{"compound": "MgAs₄O₈", "space_group": "P-1", "method": "PBEsol+D3(BJ)", "calculated smallest direct gap [eV]": 1.775}
{"compound": "In4AlP4As", "space_group": "Imm2", "system": "-1.5% biaxial strain in the (010) plane", "method": "r2SCAN", "calculated smallest direct gap [eV]": 1.226}
{"compound": "CdYCsCl₆", "space_group": "P312", "system": "using the CsYCdBr₆ cell parameters", "method": "PBE0-1/3", "calculated smallest direct gap [eV]": 6.718}
{"compound": "GaBr₂I", "space_group": "P-1", "system": "under 8 GPa pressure", "method": "LDA", "calculated smallest direct gap [eV]": 1.763}
{"compound": "calcium peroxide", "space_group": "Cmcm", "method": "HSE06", "calculated smallest direct gap [eV]": 5.086}
{"compound": "InAuRa₂O₄", "space_group": "P4/mmm", "system": "under biaxial strain of +1.5% in the (110) plane, other dimensions fixed", "method": "r2SCAN", "calculated smallest direct gap [eV]": 1.697}
{"compound": "wurtzite-kesterite silver zinc tin sulfide", "system": "under biaxial strain of +1.5% in the (001) plane, other dimensions fixed", "method": "HSE06", "calculated smallest direct gap [eV]": 1.795, "energy relative to the unstrained cell [meV/atom]": 4.048, "mean in-plane stress, positive in tension [GPa]": 1.796}
{"compound": "Ga3P2As", "space_group": "I-4m2", "system": "-3% biaxial strain in the (001) plane", "method": "SCAN", "calculated smallest direct gap [eV]": 1.764}
{"compound": "Pb2SSe", "space_group": "C2/m", "system": "-3% biaxial strain in the (001) plane", "lab value": "unstrained PbS0.5Se0.5 (alloy, Fm-3m): band gap = 0.33 eV (300 K)", "method": "HSE12s", "remark": "doubtful: the gap is so narrow that the bands may be crossed or inverted", "calculated smallest direct gap [eV]": 0.461}
{"compound": "Zn₄S₃Se", "space_group": "Pmn2₁", "method": "HSE06", "calculated smallest direct gap [eV]": 3.266}
{"compound": "Na2LaBiS4", "space_group": "P2/m", "method": "HSE06", "calculated smallest direct gap [eV]": 2.881, "hole mass (harmonic mean over directions) [m_e]": 0.541}
{"compound": "spinel CdIn2O4", "space_group": "Fd-3m", "system": "+2.4% biaxial strain in the (111) plane, other dimensions held", "method": "HSE06", "calculated smallest direct gap [eV]": 2.360, "energy relative to the unstrained cell [meV/atom]": 16.08, "mean in-plane stress, positive in tension [GPa]": 7.346}